Calculated properties

compound  symmetry  system  method  remark  result  experimental value
AsGa6P4Sb  No. 6  (001)-plane biaxial strain: -1.2%  GFN1-xTB (tight binding)  -  average volume per atom 23.3 A^3/atom  -
AgAs2AuMn2  No. 115  -  DFT (PBEsol)  -  crystallographic density Dx 9.385 g cm⁻³; mean nearest-neighbour distance 2.539 Å; length of lattice vector a 3.714 Å; unit-cell edge length c 7.241 Å; mean distance between the gold site and the 12 closest atoms 2.885 Å  -
GeMn3  No. 221  -  revTPSS  -  net magnetic moment μ 1.45 Bohr magnetons per atom  GeMn3 (D0_22, I4/mmm): saturation moment per atom 0.23 μB (298 K, composition Mn3.4Ge)
CdO3SZn3  No. 6  +1.5% (001) biaxial strain, out-of-plane dimension fixed  PBE+D4  -  calculated energy gap 0.30 eV  -
Cl5Hf2SiSr2  No. 71  +1% (010) biaxial strain, out-of-plane dimension fixed  DFT (PBEsol)  doubtful  D(E) averaged from about 0.2 eV below to about 0.2 eV above EF 0.259 states/eV per atom  -
PtS4Zr  No. 10  -1.5% strain applied along the [010] axis  PET-OMat-S+D3(BJ) (machine-learned potential)  -  average volume per atom 19.8 A^3/atom  -
PtSn4  No. 68  +2% (001) biaxial strain, out-of-plane dimension fixed  revPBE  -  D(E) averaged from about 0.2 eV below to about 0.2 eV above EF 0.398 states/eV per atom; elastic strain energy 8.457 meV per atom; average of the two in-plane principal stresses (tension taken as positive) 2.228 GPa  -
MoSe4W  No. 51  +3% (100) biaxial strain, out-of-plane dimension fixed  HSE06@PBE  -  calculated minimum direct band gap 1.684 eV  unstrained MoSe4W (alloy, P63/mmc): smallest direct gap 1.56 eV (optical absorption at room temperature)
CdMgSSe  No. 156  (10-10)-plane biaxial strain: -1.2%  vdW-DF-cx  -  average volume per atom 25.9 A^3/atom  -
Li3Ta2NbO9  P-3m1  -  DFT (PBE)  -  crystallographic density Dx 5.498 g cm⁻³; mean nearest-neighbour distance 2.055 Å; length of lattice vector a 5.572 Å; unit-cell edge length c 6.962 Å; mean distance between the lithium site and the 12 closest atoms 2.781 Å  -
H2LiN  No. 138  -  DFT-LDA  doubtful: it includes the strain energy of another functional's geometry  energy per atom referenced to the I-4 structure 15.20 meV per atom  -
GeSi  No. 8  -  DFT (PBEsol)  -  formation enthalpy 0.02 eV atom⁻¹  -